Calculated properties

Formula  Symmetry  System  Theory  Atomic volume [A^3/atom]  observed
cubic SrH2 (strontium dihydride)  Fm-3m, cubic  -  PET-OMAD-S (machine-learned potential)  16  SrH2 (Pnma): volume = 14.93 Å³/atom (293 K, diffraction)
SiC  P3m1  -  rev-vdW-DF2  11  SiC (R3m): volume = 10.35 Å³/atom (diffraction)
TaSbSe5  I4mm  -  PBEsol  45  -
monoclinic InSc3N4  C2/m, monoclinic  ordered, space group C2/m, 46% unlike pairs  PBEsol  12  -
germanium(IV) sulfide-II  -  -  PBEsol+D3  22  volume = 22.88 Å³/atom (diffraction)
NaCl-type lanthanum monoarsenide  -  -  LDA  28  volume = 29.09 Å³/atom (diffraction)
orthorhombic Sn4Cu  Ccce, orthorhombic  [010] axis strained uniaxially by -1%  PBEsol  23  -
monoclinic ZnCdSe2  Cm, monoclinic  -  r²SCAN  26  -
rock-salt calcium monotelluride  Fm-3m, cubic  -  MS2  32  volume = 31.93 Å³/atom (diffraction)
cubic perovskite lead metagermanate  -  [001] axis strained uniaxially by -1%  SevenNet-0+D3(BJ) (machine-learned potential)  12  unstrained PbGeO3 (R-3): volume = 17.08 Å³/atom (293 K, diffraction)
Zr4Ge3Sn  P3m1  -  PET-OMat-S (machine-learned potential)  22  -
In2Al2N3Sb  P3m1  at 0.5 GPa  r²SCAN+D3(BJ)  16  -
monoclinic Al2Ga2GeO8  Cm, monoclinic  [001] axis strained uniaxially by -2%  SevenNet-l3i5 (machine-learned potential)  11  -
zinc-blende SiSn  -  -  rSCAN  27  -
tetragonal HfTiO4 (hafnium titanate)  I-4m2, tetragonal  (110)-plane biaxial strain: +0.5%  LDA  12  -
rhombohedral Al2Ga3P4As  R3m, rhombohedral  -  LDA  20  -
CsCaI2Br  Pmmm  -2% biaxial strain in the (001) plane  RPBE  47  -
GeSiCSn  Pmm2  -  PBEsol  18  -
tetragonal PtHfS4  P-4m2, tetragonal  -  PBEsol  18  -
orthorhombic Ti2HfPb3O9  Cmmm, orthorhombic  at 4 GPa  r²SCAN  13  -
orthorhombic AlPS4 (aluminium thiophosphate)  I222, orthorhombic  -  rev-vdW-DF2  24  AlPS4 (P222): volume = 23.99 Å³/atom (diffraction)
trigonal Zn3HgTe4  P3m1, trigonal  -  SevenNet-l3i5+D3(BJ) (machine-learned potential)  30  -
rutile-type zirconium oxide  -  -  PBEsol  13  ZrO2 (P21/c): volume = 11.72 Å³/atom (diffraction)
cubic PbCdMg2  F-43m, cubic  -  LAK  26  -
Ta2SeS  P-6m2  -  PET-MAD-S 1.6 (machine-learned potential)  16  -
GaIn3Sb4  Amm2  +2.4% uniaxial strain along [010]  r²SCAN  34  -
Ga2AlN3  Imm2  +1% uniaxial strain along [010]  PET-OMat-S (machine-learned potential)  11  -
NiAl4  I4/mmm  -  PET-OMat-S (machine-learned potential)  15  -
rhombohedral Cd5SSe4  R3m, rhombohedral  (001)-plane biaxial strain: +3%  PBEsol  28  -
hexagonal Sc2CO  P-6m2, hexagonal  -  MACE-MPA-0 (machine-learned potential)  14  -
TiNbN2  P4/mmm  -  WC  10  -
monoclinic Ge2Sb2S5  Cm, monoclinic  (001)-plane biaxial strain: -2%  r²SCAN  23  -